GGA-PBEsol predicts that monoclinic CoNiCuAl3 in Pm, monoclinic (under biaxial strain of -0.75% in the (010) plane) has a volume per atom of 12 Å^3/atom.
PET-MAD-S 1.6 (machine-learned potential) gives hexagonal Hf5Ga3 in P63/mcm, hexagonal (under biaxial strain of -2.4% in the (0001) plane) a volume per atom of 19 Å^3/atom. In the lab, unstrained Hf5Ga3 (P63/mcm) shows a volume of 19.48 Å³/atom (diffraction).
optB88-vdW gives monoclinic NbW3Se6Te2 in Pm, monoclinic (uniaxial strain ε = +0.8% along [010]) a volume per atom of 23 Å^3/atom.
GGA-PBE gives TaW2Mo3N6 in P3m1 (-0.75% biaxial strain in the (11-20) plane) a volume per atom of 12 Å^3/atom.